First-principles data

compound  space group  system  functional  remark  mean atomic volume [Å3/atom]  experimental value
Ca2 S3 Te2 Zn3  R3m, rhombohedral  -  HSE06  -  28.2  -
ordered In₀.₂₅Ga₀.₇₅Te₀.₅Se₀.₅  Cm, monoclinic  -3% uniaxial strain along [010]  HSE06+D3  -  28.7  -
C₄H₁₂Si  Pnma, orthorhombic  at 8 GPa  rVV10  -  6.6  -
C2H6Br2SSe  P21/c  -  r²SCAN+D3(BJ)-ATM  -  15.1  volume = 14.88 Å³/atom (100 K, diffraction)
Al3 Hf3 Ni1 Pt2  P6̄2m, hexagonal  +0.8% uniaxial strain along [0001]  PET-OMAD-S (machine-learned potential)  -  16.6  -
Sb2 Sc1  P4/nmm, tetragonal  -  r²SCAN  -  24.9  -
Hg2PbSiP4  I-4  -  SG4  -  23.4  -
Rb2AgRhCl6  Fm-3m  -  OFR2  -  24.4  -
Al4 C4 Si1  P6₃mc, hexagonal  -  PBEsol  -  11.3  volume = 11.20 Å³/atom (298 K, diffraction)
Ag1 Ir6 Pt1  P4/mmm, tetragonal  -  PET-OMat-S (machine-learned potential)  -  15.0  -
F1 S1 Tb1  P4/nmm, tetragonal  -  PBEsol  -  16.0  volume = 16.55 Å³/atom (diffraction)
Ag1 Hf1 Ir1  Cmcm, orthorhombic  -  PBEsol  -  17.3  -
Cd4ZnHgSe5Te  Cm  +1.5% uniaxial strain along [001]  r²SCAN  -  29.0  -
Pb5 Sn2 Te7  Immm, orthorhombic  -  GFN1-xTB (tight binding)  -  28.6  -
Au4 Ge1  I4/m, tetragonal  -  r²SCAN  -  17.6  -
C1 Ge5 Hf1 Si4 Sn1  R3, rhombohedral  -  MACE-MPA-0 (machine-learned potential)  doubtful: it relaxed to a cell whose proportions differ from the given one's by over 8%  19.3  -